DFT results

Q: What does rev-vdW-DF2 give for a sulfur atom occupying a nitrogen lattice site (site 5 of 6) in AlBN2 (space group Cm, No. 8) (1 in 18)?
A: The substitution energy E_sub is 3.14 eV.

Task: estimate the PBE+D3(BJ) result for a 2D form of TiBr3 (titanium tribromide) (space group R-3, No. 148) (1 layer).
Answer: mean distance to the closest neighbouring atom 2.573 Å, vertical distance between the top and bottom atoms 3.024 Å and a-axis lattice constant 6.317 Å

Task: estimate the DFT-PBE result for CrB-type scandium monosilicide (space group Cmcm, No. 63).
Answer: D(E) averaged from about 0.2 eV below to about 0.2 eV above E_F 0.519 states/eV per atom and average v_F 4.301 10⁵ m/s

Q: What does optB88-vdW give for Hg2Cd10SeSTe10 (space group P1, No. 1) (remark: doubtful: it includes the strain energy of another functional's geometry)?
A: The excess enthalpy over a mechanical mixture of Cm Cd5HgSeTe5 and Cm Cd5HgSTe5 is -0.278 meV atom⁻¹.

Q: What does DFT-PBE give for a neutral ruthenium-site vacancy (site 3 of 5) in Ru5Nb3TaTi (space group Pm, No. 6) (30-atom cell) (remark: doubtful: the average over energy may be far from the value at the Fermi level itself, and can even change the other way)?
A: The D(E) averaged from about 0.4 eV below to about 0.4 eV above E_F is 0.638 states/eV per atom.

Task: estimate the DFT (LDA) result for a neutral S vacancy (site 2 of 8) in HfTiSn2S8 (space group P3m1) (36-atom cell, from the pure elements) (remark: doubtful: it includes the strain energy of another functional's geometry).
Answer: formation enthalpy 1.72 eV

Task: estimate the RPBE result for HfZrO4 (space group P-4m2).
Answer: theoretical maximum gap around the Fermi energy 4.227 eV and theoretical HOMO-LUMO energy gap ΔE_HL 4.227 eV

Task: estimate the DFT-PBE result for a (001)-oriented NbTa2Ge3Si3 surface (space group C2, No. 5) (13.4 Å film).
Answer: E_surf 2.03 J/m2

Task: estimate the PBE+D3(BJ) result for a 2D form of PtSnS2Se2 (space group C2/m, No. 12) (1 layer).
Answer: energy of cleavage 0.37 J/m2

Q: What does DFT-PBE give for the (10-10) surface of wurtzite SiGe (space group P63mc) (6.8 Å film, hydrogen-capped) (remark: doubtful: it includes the strain energy of another functional's geometry)?
A: The surface energy γ relative to the bulk crystal and gas-phase H2 is 0.213 J/m2.

Q: What does r²SCAN+D3(BJ) give for a sheet of BiSbSeTe2 (space group P2/m) (1 layer)?
A: The theoretical electronic band gap is 0.93 eV.

Q: What does PET-MAD-S 1.6 (machine-learned potential) give for a lead atom occupying a gallium lattice site (9-fold site) in Ga4Ti5 (space group P63/mcm, No. 193) (1 in 16)?
A: The substitution energy E_sub is 0.79 eV.

Task: estimate the DFT-PBE result for a (0001)-oriented phenacite-type germanium(IV) nitride surface (6.2 Å film).
Answer: conduction band minimum below the vacuum level 5.20 eV

Task: estimate the DFT-PBEsol result for a neutral tantalum-site vacancy (3-fold site) in MoTaN2 (space group P3, No. 143) (36-atom cell, from the pure elements).
Answer: formation enthalpy 2.36 eV

Task: estimate the TPSS result for the (100) surface of RbO (space group Immm) (4.2 Å film).
Answer: conduction band minimum below the vacuum level 0.81 eV

Q: What does HSE03 give for pyrite-type stannic oxide (space group Pa-3, No. 205)?
A: The theoretical electronic band gap is 1.79 eV.
Experiment gives SnO2 (rutile, P42/mnm) a band gap of 3.8 eV (powder, UV-vis-NIR diffuse reflectance).

Task: estimate the PBE+U result for Cr2LiNaF8 (space group Immm, No. 71).
Answer: total magnetic moment per atom 0.50 μ_B/atom

Q: What does DFT-PBEsol give for a carbon atom occupying a nitrogen lattice site in wurtzite aluminum nitride (space group P63mc, No. 186) (under -0.5% of biaxial strain in the (0001) plane, 5.56% C) (remark: doubtful)?
A: The total magnetization of the cell is 1 μB.

Task: estimate the PBE+D3(BJ) result for PtTe2 (space group C2/m).
Answer: V/N 24.1 A^3/atom
Measurements on PtTe2 (P-3m1) find a volume of 24.43 Å³/atom (diffraction).

Q: What does DFT-PBEsol give for Si3GeSn2 (space group Imm2, No. 44)?
A: The enthalpy of formation is 0.12 eV per atom.

Task: estimate the PBE+D3(BJ) result for In4TeSeS2 (space group Cm, No. 8).
Answer: CBM effective mass 0.10 m₀

Q: What does HSE06@PBE give for a 2D form of Ge2Sb2S5 (space group P-3m1, No. 164) (1 layer)?
A: The conduction band minimum below the vacuum level is 4.71 eV.

Q: What does PBE+D3 give for a neutral O vacancy (next to 2 Al and 1 Si) in Ga2Al2SiO8 (space group C2/m) (26-atom cell)?
A: The theoretical maximum gap around the Fermi energy is 1.710 eV and the theoretical HOMO-LUMO energy gap ΔE_HL is 1.710 eV.

Q: What does DFT-PBEsol give for a neutral chlorine-site vacancy (4-fold site) in MnNa2Cl4 (space group Pbam, No. 55) (28-atom cell)?
A: The total magnetization of the cell is 19 μB and the maximum site-projected spin moment is 4.237 μB.